Calculated properties

Zr2GePTe2 [P-4m2], on the lattice of Zr2GeAsTe2; rSCAN; N(E) within ~0.2 eV of EF 0.301 states/eV per atom
intermetallic TaCo4Al5 [P4/mmm, No. 123]; WC; N(E) within ~0.2 eV of EF 0.483 states/eV per atom
intermetallic MnCo3 [P-6m2, No. 187]; DFT (LDA); N(E) within ~0.2 eV of EF 1.455 states/eV per atom; Fermi-surface average of vF 2.592 10⁵ m/s; spin polarization near the Fermi level 9.47 %; largest atomic spin magnetic moment 1.208 Bohr magnetons [expt.: Co0.75Mn0.25 (alloy, Fm-3m): ordered moment = 0.6 μB (for Co, average moment)]
copper germanium sulphide (Cu2GeS3) [Imm2, No. 44]; vdW-DF3-opt1; N(E) within ~0.2 eV of EF 0.097 states/eV per atom
titanium cobalt germanide TiCoGe [P6_3/mmc, No. 194]; TM; N(E) within ~0.2 eV of EF 0.849 states/eV per atom; E − E(P-62m) 59.52 meV/atom
germanium (Ge) [P6/mmm, No. 191]; hybrid DFT (HSE06); N(E) within ~0.2 eV of EF 0.358 states/eV per atom; Fermi-surface average of vF 16.87 10⁵ m/s
iron germanide Fe7Ge [Fm-3m, No. 225]; WC; N(E) within ~0.2 eV of EF 0.951 states/eV per atom; spin polarization near the Fermi level -48.95 %; largest atomic spin magnetic moment 2.465 Bohr magnetons
intermetallic NbAu2 [P6/mmm, No. 191], -1.5% isotropic strain within the (11-20) plane; hybrid DFT (HSE06); N(E) within ~0.2 eV of EF 0.203 states/eV per atom
HfTaSe4 [C2/m]; vdW-DF-C09; N(E) within ~0.2 eV of EF 0.372 states/eV per atom
manganese distannide (MnSn2) [I4/mcm, No. 140]; WC; N(E) within ~0.2 eV of EF 0.532 states/eV per atom; spin polarization near the Fermi level -32.96 %; largest atomic spin magnetic moment 2.153 Bohr magnetons; magnetocrystalline anisotropy energy (MAE, easy axis positive) -0.153 meV/atom; magnetocrystalline anisotropy energy density (positive for an easy axis) -1.308 MJ/m³; orbital part of the moment on the most strongly magnetic element 0.044 Bohr magnetons [expt.: ordered moment = 2.33 μB (for Mn)]
B2 yttrium monoarsenide; rMS-RPBEl; N(E) within ~0.2 eV of EF 0.468 states/eV per atom; Fermi-surface average of vF 3.880 10⁵ m/s
Pt3Ni3Ge4 [Cm]; DFT-PBEsol; N(E) within ~0.2 eV of EF 0.428 states/eV per atom
intermetallic La6FeBi2 [P-62m, No. 189], in the Y6FeBi2 lattice; DFT-PBEsol; N(E) within ~0.2 eV of EF 1.379 states/eV per atom
NiPtAgCuGa4 [Pmm2]; SOGGA; N(E) within ~0.2 eV of EF 0.339 states/eV per atom
intermetallic LuRh2Ni [P4/mmm, No. 123], in the LuPt2Ni lattice; mTASK; N(E) within ~0.2 eV of EF 0.801 states/eV per atom; Fermi-surface average of vF 4.043 10⁵ m/s; spin polarization near the Fermi level -27.71 %; largest atomic spin magnetic moment 0.806 Bohr magnetons
Ti2VAu [P42/mmc]; PBEsol+SOC; N(E) within ~0.2 eV of EF 0.835 states/eV per atom
double perovskite strontium copper tungstate, -0.75% isotropic strain within the (100) plane; DFT-PBEsol; N(E) within ~0.2 eV of EF 0.317 states/eV per atom; E_strain 1.156 meV/atom; average in-plane stress (σxx + σyy)/2 (tensile > 0) -1.762 GPa
AgZn5 [Cmmm]; AM05; N(E) within ~0.2 eV of EF 0.294 states/eV per atom
tantalum boride Ta3B4 [Immm, No. 71], sheared by +3% between the [100] and [001] axes; MS0; N(E) within ~0.2 eV of EF 0.258 states/eV per atom
barium gold copper arsenide Ba2AuCuAs2 [P-6m2, No. 187], under 8 GPa; DFT (LDA); N(E) within ~0.2 eV of EF 0.106 states/eV per atom
tungsten cobalt silicide WCo3Si4 [R3, No. 146]; HISS; N(E) within ~0.2 eV of EF 0.221 states/eV per atom
C15 ZrW2; DFT (r2SCAN); N(E) within ~0.2 eV of EF 0.396 states/eV per atom; isotropic shear modulus μ (Hill approximation) 93.66 GPa; E_VRH 246.6 GPa; c11 332.4 GPa; c12 170.0 GPa; c44 103.0 GPa
intermetallic CoZn6Pd [P4/mmm, No. 123], under 15 GPa; DFT-PBEsol; N(E) within ~0.2 eV of EF 0.461 states/eV per atom
Mg4CuGa [I422], at 6 GPa; WC; N(E) within ~0.2 eV of EF 0.350 states/eV per atom